Computed values

[DFT-PBEsol] barium cadmium oxide Ba2CdO3 (P-3m1, No. 164): static dielectric constant = 35.7
[DFT-HSE06] NbRuRhAl (I-4m2): min. optical phonon freq. at Γ (imag. as negative) = 160.6 cm^-1
[B3LYP] MgTiIrIn intermetallic (F-43m, No. 216): theoretical lowest direct band-gap energy E_dir = 2.013 eV
[DFT-PBEsol] BaMgPH (P63mc, No. 186), (0001) plane strained biaxially by -1%: cell volume per atom = 22.1 A^3/atom
[DFT (LDA)] Sr2ZnCd3Sn2Si2 (C2, No. 5): theoretical energy band gap = 0.00 eV
[DFT-PBEsol] Ba4Sr2ZrO8 (I4/mmm): theoretical energy band gap = 2.69 eV
[r²SCAN0] Ca2SSe (P4/mmm), -1.5% biaxial strain in the (001) plane: theoretical lowest direct band-gap energy E_dir = 4.145 eV
[WC] TiAu4 intermetallic (I4/m, No. 87): theoretical energy band gap = 0.00 eV
[PET-OMat-S (machine-learned potential)] Mg2ZnO3 (P4/nmm), +3% uniaxial strain along [100]: mean phonon thermal conductivity κ_ph at a temperature of 300 K = 7.248 W/(m K), phonon thermal conductivity perpendicular to the c-axis at 300 K = 7.835 W/(m K), c-axis κ_lat at 300 K = 6.075 W/(m K), lattice thermal conductivity (κ_xx + κ_yy + κ_zz)/3 at 300 K with one isotope per element = 7.358 W/(m K)
[DFT-HSE06] layered hexagonal MgMoN2, under uniaxial strain of +2% in the [0001] direction: theoretical energy band gap = 1.48 eV
[PET-MAD-S 1.6+D3(BJ) (machine-learned potential)] Sb2S3 (Pmn21, No. 31) (remark: without LO-TO splitting): ω_max(Γ) = 334 cm^-1
[DFT-PBEsol] Sc3AgGa5 intermetallic (P-62m, No. 189): theoretical energy band gap = 0.00 eV
[DFT-r2SCAN] AlB2 (P6/mmm): mean density of states in a window of roughly ±0.4 eV centred on E_F = 0.117 states/eV per atom, free-carrier plasma energy averaged over all directions = 9.159 eV, in-plane Drude plasma frequency = 8.426 eV, intraband plasma energy for polarisation parallel to the c axis = 10.47 eV, orientation-averaged ρλ product = 9.227 10⁻¹⁶ Ω m², product of resistivity and electron mean free path in the ab plane = 11.20 10⁻¹⁶ Ω m²
[MS0] La2AlGe (Amm2): cell volume per atom = 27.7 A^3/atom
[MACE-MPA-0 (machine-learned potential)] potassium copper oxide KCu3O2 (P2, No. 3): min. optical phonon freq. at Γ (imag. as negative) = 48.32 cm^-1
[DFT-PBEsol] tetragonal Cu2HgI4, under uniaxial strain of -1.5% in the [001] direction: min. optical phonon freq. at Γ (imag. as negative) = 38.56 cm^-1
[vdW-DF-cx] silver copper gallium oxide AgCu2GaO4 (I-42m, No. 121) (remark: doubtful: it relaxed to a cell whose proportions differ from the given one's by over 8%): E_form = -0.87 eV/atom
[PBEsol+DMFT] Hg2MnZnS2Se2 (P1, No. 1), (001) plane strained biaxially by +3%: maximum long-time d-shell magnetic moment in the paramagnetic phase = 4.808 μB, largest unscreened (instantaneous) d-shell local moment = 4.828 μB
[rVV10] BiSb3SeTe5 (Pm, No. 6), at the lattice parameters of InSb3SeTe5: min. optical phonon freq. at Γ (imag. as negative) = 38.57 cm^-1
[DFT-PBEsol] V6GeSn5 (P3m1) (remark: doubtful): mean density of states in a window of roughly ±0.4 eV centred on E_F = 0.838 states/eV per atom, spin polarization near the Fermi level = -4.81 %, largest local spin magnetic moment μ_spin = 1.353 μB
[DFT-PBEsol] ZnIn2SnO6 (R3): Debye temperature (elastic) = 416.9 K
[MACE-MPA-0 (machine-learned potential)] cesium lithium cadmium oxide CsLiCdO2 (C2/m, No. 12): cell volume per atom = 18.1 A^3/atom
[DFT-PBEsol] Mo2RuNi (Cmmm): compression modulus = 283 GPa
[DFT-PBEsol] AgSbS2 (Pnma, No. 62): cell volume per atom = 22.7 A^3/atom; vs measured: AgSbS2 (C2/c): volume 23.17 Å³/atom (diffraction)
[BEEF-vdW] Hg4Zn3Se2Te5 (R3m, No. 160): cell volume per atom = 32.9 A^3/atom
[PBEsol on HSE06 bands + spin-orbit coupling] magnesium cadmium selenide MgCdSe2 (P-4m2, No. 115): one-third of the trace of the electron mobility tensor at 300 K = 379.8 cm2/V·s, μ_e in the basal plane at 300 K = 383.9 cm2/V·s, μ_e along c at 300 K = 371.7 cm2/V·s, electron mobility μ_n (avg. in strained plane, T = 300 K) = 383.9 cm2/V·s, μ_e at 300 K (⊥ strained plane) = 371.7 cm2/V·s, μ_h (300 K, directional average) = 27.87 cm2/V·s
[PET-OMAD-S+D3(BJ) (machine-learned potential)] In2AlP2As (I-4m2, No. 119), (001) plane strained biaxially by -0.8%: strain-induced change in total energy = 0.843 meV atom⁻¹, average in-plane stress (tensile positive) = -0.724 GPa
[SevenNet-l3i5 (machine-learned potential)] AuAg3In2 intermetallic (Pm, No. 6): E_form = -0.06 eV/atom
[DFT-PBEsol] Cu4SSeTe2 (P3m1, No. 156): cell volume per atom = 20.9 A^3/atom
[DFT-PBEsol] Ga2MoWO8F2 (P-4m2, No. 115): one-third of the trace of the high-frequency dielectric tensor = 3.447, n_∞ (orientational average) = 1.857, Δn (n_e − n_o) = -0.148
[DFT-r2SCAN] In3P2Sb (I-4m2): cell volume per atom = 28.7 A^3/atom
[DFT (LDA)] Zr2Au4ZnAl (P-3m1): mean density of states in a window of roughly ±0.2 eV centred on E_F = 0.490 states/eV per atom